DFT results

* SnPbSr$_2$F$_8$ in P4mm, same cell size and shape as Ba$_2$PbSnF$_8$: PBE+D3(BJ) mean distance to the closest neighbouring atom 2.325 Å, average first-shell bond length around the Sr site 2.791 Å
* Al$_8$MoCr in C2/m: MS2 magnetization M 0.10 μ_B/atom
* NbTaLi$_2$O$_6$ in P4/m: DFT (PBEsol) (remark: doubtful) reciprocal of the direction-averaged inverse hole effective mass 1.756 m_e
* Al$_4$Ga$_3$YN$_8$ in Pm: DFT (PBEsol) average distance from the Y site to its 4 nearest neighbors 2.154 Å
* GaAlN2 in P4/mmm, -3% uniaxial strain along [001]: HSE06@PBE calculated electronic band gap 2.28 eV
* Ni$_6$PtFe in Cmcm: DFT (r2SCAN) (remark: doubtful: it includes the strain energy of another functional's geometry) E$_{form}$ -0.09 eV/atom
* SiSe2 in P3121: DFT-LDA (remark: doubtful: it includes the strain energy of another functional's geometry) total-energy difference E − E_P6222 -186.1 meV/atom
* Si$_5$CGe$_4$ in I$\bar{4}$m2, biaxial ε$_∥$ = +2%, (001) plane: GFN1-xTB (tight binding) E$_{strain}$ 6.996 meV/atom, average in-plane stress (tensile positive) 2.773 GPa
* stishovite (SiO$_2$): PBE0@PBE calculated electronic band gap 8.26 eV; vs experimental value: optical gap = 8.75 eV (single crystal, 290 K, optical absorption threshold)
* BAs, atomically thin sheet: PBE+D3(BJ) lowest Γ-point phonon frequency excluding acoustic modes (imaginary reported as negative) 178.2 1/cm
* TiSiC$_2$ in P3m1, +1% axial strain along [0001] at fixed cross-section: DFT (PBEsol) lowest Γ-point phonon frequency excluding acoustic modes (imaginary reported as negative) 197.6 1/cm
* YBCO (YBa2Cu3O7), -4.5% biaxial strain in the (010) plane, other dimensions held: SevenNet-0 (machine-learned potential) E$_{strain}$ 47.01 meV/atom, average in-plane stress (tensile positive) -14.04 GPa